{"formula": "B2 WMo", "sg": "Pm-3m", "xc": "DFT-PBEsol", "density of states within about 0.2 eV of the Fermi level [states/eV per atom]": 0.521, "mean Fermi velocity [10⁵ m/s]": 6.400}
{"formula": "half-Heusler MnAuSb", "xc": "DFT-PBE", "remark": "not the ground state", "density of states within about 0.2 eV of the Fermi level [states/eV per atom]": 0.471, "mean Fermi velocity [10⁵ m/s]": 4.594, "spin polarisation near the Fermi level [%]": -32.67, "largest spin moment on one atom [μB]": 4.065, "experimental value": "ordered moment = 4.2 μB (for Mn)"}
{"formula": "C1 Ge6 Sn1", "sg": "No. 156", "case": "uniaxial strain ∥ [0001]: +3%", "xc": "rev-vdW-DF2", "density of states within about 0.2 eV of the Fermi level [states/eV per atom]": 0.070}
{"formula": "HfPdSe4", "sg": "P2/m", "case": "+3% biaxial strain in the (100) plane", "xc": "rev-vdW-DF2", "remark": "doubtful", "density of states within about 0.2 eV of the Fermi level [states/eV per atom]": 0.267}
{"formula": "Al1 La2 O6 Ru1", "sg": "No. 123", "xc": "PBE+U", "density of states within about 0.2 eV of the Fermi level [states/eV per atom]": 0.357}
{"formula": "ZrHfN2", "sg": "P4/mmm", "xc": "DFT-PBE", "density of states within about 0.2 eV of the Fermi level [states/eV per atom]": 0.307, "mean Fermi velocity [10⁵ m/s]": 10.13}
{"formula": "Ge1 Pd2", "sg": "No. 194", "case": "at 7.5 GPa", "xc": "rSCAN", "density of states within about 0.2 eV of the Fermi level [states/eV per atom]": 0.435}
{"formula": "ordered Hf1.5Zr0.5N", "sg": "No. 38", "xc": "DFT-PBE", "density of states within about 0.2 eV of the Fermi level [states/eV per atom]": 0.441}
{"formula": "La1 Ni2", "sg": "No. 227", "case": "at the lattice parameters of HfNi2", "xc": "PW91", "density of states within about 0.2 eV of the Fermi level [states/eV per atom]": 0.606, "largest spin moment on one atom [μB]": 0.000}
{"formula": "TaNbCN", "sg": "Pmm2", "case": "+2% uniaxial strain along [010]", "xc": "DFT-PBE", "density of states within about 0.2 eV of the Fermi level [states/eV per atom]": 0.547, "energy relative to the unstrained cell [meV/atom]": 10.08, "uniaxial stress, positive in tension [GPa]": 14.26}
{"formula": "C1 N3 Nb2 Ta2", "sg": "No. 139", "case": "at 10 GPa", "xc": "LAK", "density of states within about 0.2 eV of the Fermi level [states/eV per atom]": 0.433}
{"formula": "TiWAl6", "sg": "C2/m", "case": "+3% uniaxial strain along [010], other dimensions held", "xc": "WC", "density of states within about 0.2 eV of the Fermi level [states/eV per atom]": 0.362}